Crystal, Space group, System, Method, Remark, Result, measured
HgZnTe2, "I-42d, no. 122", -, an optimally tuned hybrid (PBE-based), -, tuned short-range exact-exchange admixture 29.7 %; Wannier spread Ω of the orbital used for tuning 4.64 Å², -
CsGaP2, "P212121, no. 19", -, HSE06, -, calculated minimum vertical gap between the valence and conduction bands 2.71 eV, -
Rb6PdGe2S8, "P-1, no. 2", -, rev-vdW-DF2, -, crystallographic density Dx 3.33 g/cm^3; formation energy with respect to competing phases 6 meV per atom, -
tribarium tungstate (Ba3WO6), "I41/a, no. 88", -, r2SCAN+U, -, calculated bandgap 3.40 eV, -
Ca2In4As3P, P3m1, -, r2SCAN+rVV10, -, crystallographic density Dx 5.09 g/cm^3; formation energy with respect to competing phases 3 meV per atom; energy of cohesion 3.54 eV per atom, -
HfTiN2, "I41/amd, no. 141", -, r2SCAN, -, volume per atom 10.7 Å³/atom, -
Zn2Sn3Te5, "R3m, no. 160", "temperature: 600, bands: hse06, carriers: electrons, doping: 19", "derived from AMSET without the carriers' screening of phonons (r2SCAN's bands fitted to HSE06's, with spin-orbit coupling), and from the phonons' Boltzmann equation (r2SCAN+rVV10)", -, maximum n-type thermoelectric figure of merit at 600 K (κL scaled from 300 K) 0.92, -
ZnSb2, "Pna21, no. 33", -, HSE06, -, calculated bandgap 1.23 eV, -
CsErO2, I-42d, -, r2SCAN, -, formation energy from the elements -2.88 eV per atom, -
thulium(III) oxide (Tm2O3), "R-3c, no. 167", -, r2SCAN, -, crystallographic density Dx 9.35 g/cm^3; formation energy with respect to competing phases 48 meV per atom, "Tm2O3 (Mn2O3 type, Ia-3): density 8.889 g/cm³ (293 K, X-ray)"
ScOs2B, "Cmcm, no. 63", -, r2SCAN, -, volume per atom 13.2 Å³/atom, -
PdCuAl3, Cmcm, -, r2SCAN, -, crystallographic density Dx 5.43 g/cm^3; formation energy with respect to competing phases -8 meV per atom; energy of cohesion 4.27 eV per atom; N(EF) 0.23 per eV per atom, -
CaAlZr6N8, "R3m, no. 160", -, r2SCAN, -, reflectance difference between polarizations at 800 nm 0 points, -
MnFe2Pt, "P4/mmm, no. 123", -, r2SCAN, -, shear modulus 45 GPa; tensile modulus 123 GPa, -
rhombohedral LAO, -, -, Slack's formula on r2SCAN's elastic constants, -, Slack-model lattice thermal conductivity κL at 300 K 18.8 W/(m K), thermal conductivity 9 W/(m K) (295 K)
Ba16GeO17, "P21/m, no. 11", -, "r2SCAN+rVV10 with independent particles and HSE06's gap, where absorption reaches 1 per μm", 0.43 eV above the gap, threshold energy hν for an absorption coefficient of 1 per micron 1.87 eV, -